First-principles data

MACE-MPA-0 (machine-learned potential) run on PbV3O8 (space group Cmmm) finished: lowest optical phonon at the zone centre (negative if imaginary) = -134.2 cm⁻¹
MEAM (force field) run on trigonal MnCo2 (space group P-3m1, No. 164) finished: lowest optical phonon at the zone centre (negative if imaginary) = 108.6 cm⁻¹
SevenNet-l3i5 (machine-learned potential) run on hexagonal RuCrCN (space group P6_3mc, No. 186) finished: lowest optical phonon at the zone centre (negative if imaginary) = -76.75 cm⁻¹
PBE run on Zr2N2O (space group I4/mmm) finished: lowest optical phonon at the zone centre (negative if imaginary) = 168.6 cm⁻¹
LDA run on rhombohedral InGaSeTe (space group R3m, No. 160), (0001)-plane biaxial strain: -1.5% finished: lowest optical phonon at the zone centre (negative if imaginary) = 41.89 cm⁻¹
PBE+D3(BJ) run on gamma-CuBr (space group F-43m), -1% uniaxial strain along [111] finished: lowest optical phonon at the zone centre (negative if imaginary) = 150.4 cm⁻¹
vdW-DF2 run on rock-salt HfC (space group Fm-3m), +3.38% shear strain between [001] and [110] finished: lowest optical phonon at the zone centre (negative if imaginary) = 369.4 cm⁻¹
EAM (force field) run on rhombohedral W4CoCu (space group R-3m, No. 166) (remark: doubtful: it relaxed to a cell whose proportions differ from the given one's by over 8%) finished: lowest optical phonon at the zone centre (negative if imaginary) = 64.75 cm⁻¹
PET-MAD-S 1.6 (machine-learned potential) run on Ge5Si (space group P3m1), +2% biaxial strain in the (0001) plane, other dimensions held finished: lowest optical phonon at the zone centre (negative if imaginary) = 57.70 cm⁻¹
PBE run on monoclinic Al5PAs2Sb2 (space group Cm, No. 8) finished: lowest optical phonon at the zone centre (negative if imaginary) = 60.96 cm⁻¹
PBE run on trigonal ZrSi5C6 (space group P3m1, No. 156) finished: lowest optical phonon at the zone centre (negative if imaginary) = 16.52 cm⁻¹
PET-MAD-S 1.6 (machine-learned potential) run on rhombohedral Pb3Si7 (space group R3m, No. 160) finished: lowest optical phonon at the zone centre (negative if imaginary) = 31.89 cm⁻¹
SevenNet-0 (machine-learned potential) run on orthorhombic Ba2ScTaO6 (space group Amm2, No. 38) finished: lowest optical phonon at the zone centre (negative if imaginary) = 84.32 cm⁻¹
PBE run on trigonal ordered Mg0.25Zn0.75O (space group P3m1, No. 156) finished: lowest optical phonon at the zone centre (negative if imaginary) = 72.50 cm⁻¹
PBEsol run on cubic Fe3GaN (space group Pm-3m, No. 221) finished: lowest optical phonon at the zone centre (negative if imaginary) = 155.2 cm⁻¹
EAM (force field) run on TiNi2Cu (space group Fm-3m) finished: lowest optical phonon at the zone centre (negative if imaginary) = 189.6 cm⁻¹
PET-MAD-S 1.6 (machine-learned potential) run on monoclinic TiVMoSi6 (space group P2, No. 3) finished: lowest optical phonon at the zone centre (negative if imaginary) = 184.8 cm⁻¹
LDA run on trigonal B2NP (space group P3m1, No. 156) finished: lowest optical phonon at the zone centre (negative if imaginary) = 278.3 cm⁻¹
PBEsol run on A-type Y2O3 (space group P-3m1), -2% biaxial strain in the (10-10) plane finished: lowest optical phonon at the zone centre (negative if imaginary) = 144.3 cm⁻¹
PBE run on monoclinic Tl3AsSe2S (space group Cm, No. 8), -0.8% strain applied along the [001] axis finished: lowest optical phonon at the zone centre (negative if imaginary) = 23.48 cm⁻¹
MS2 run on tungsten(IV) sulfide, 2D sheet finished: lowest optical phonon at the zone centre (negative if imaginary) = 303.8 cm⁻¹
SevenNet-l3i5 (machine-learned potential) run on In2Ga3AlN6 (space group Cm) finished: lowest optical phonon at the zone centre (negative if imaginary) = 91.61 cm⁻¹
SevenNet-0 (machine-learned potential) run on cubic CsLaTiNbO6 (space group F-43m, No. 216) finished: lowest optical phonon at the zone centre (negative if imaginary) = -171.7 cm⁻¹
PET-OMAD-S (machine-learned potential) run on trigonal ordered In0.75Ga0.25Sb (space group P3m1, No. 156) finished: lowest optical phonon at the zone centre (negative if imaginary) = 28.27 cm⁻¹
SevenNet-l3i5 (machine-learned potential) run on Zr4CrN5 (space group I4/m) finished: lowest optical phonon at the zone centre (negative if imaginary) = -129.5 cm⁻¹
r²SCAN run on fluorite thorium(IV) oxide, (001)-plane biaxial strain: -2% finished: lowest optical phonon at the zone centre (negative if imaginary) = 290.5 cm⁻¹, mean electronic relative permittivity = 4.535, long-wavelength refractive index (mean over directions) = 2.130, birefringence (extraordinary less ordinary index) = 0.035 [experiment: unstrained ThO2 (Fm-3m): electronic permittivity = 4.7 (295 K, infrared ellipsometry), refractive index = 2.2 (visible spectrum)]
SevenNet-0 (machine-learned potential) run on L10 iron platinum (space group P4/mmm, No. 123), (001)-plane biaxial strain: +1.6% finished: lowest optical phonon at the zone centre (negative if imaginary) = 101.9 cm⁻¹
PET-OMAD-S (machine-learned potential) run on GaS, sheet finished: lowest optical phonon at the zone centre (negative if imaginary) = 66.64 cm⁻¹
PBEsol+D3(BJ)-ATM run on quartz (silicon(IV) oxide) (space group P3_221, No. 154), (0001)-plane biaxial strain: +1% finished: lowest optical phonon at the zone centre (negative if imaginary) = 123.3 cm⁻¹, mean electronic relative permittivity = 2.521, long-wavelength refractive index (mean over directions) = 1.588, birefringence (extraordinary less ordinary index) = 0.008 [experiment: unstrained SiO2 (quartz, P3121): refractive index = 1.544 (optical frequencies), size of the birefringence = 0.009 (approximate value); unstrained SiO2 (α-quartz, P3121): electronic permittivity = 2.4]
PW91 run on carbon, 2D sheet, in-plane uniaxial ε = -1%, ⊥ shortest lattice translation finished: lowest optical phonon at the zone centre (negative if imaginary) = 813.2 cm⁻¹
PBEsol run on delafossite copper indium oxide, (0001)-plane biaxial strain: -3% finished: lowest optical phonon at the zone centre (negative if imaginary) = 123.0 cm⁻¹
PBE run on tetragonal chromic arsenate (space group I-4, No. 82) finished: lowest optical phonon at the zone centre (negative if imaginary) = -459.9 cm⁻¹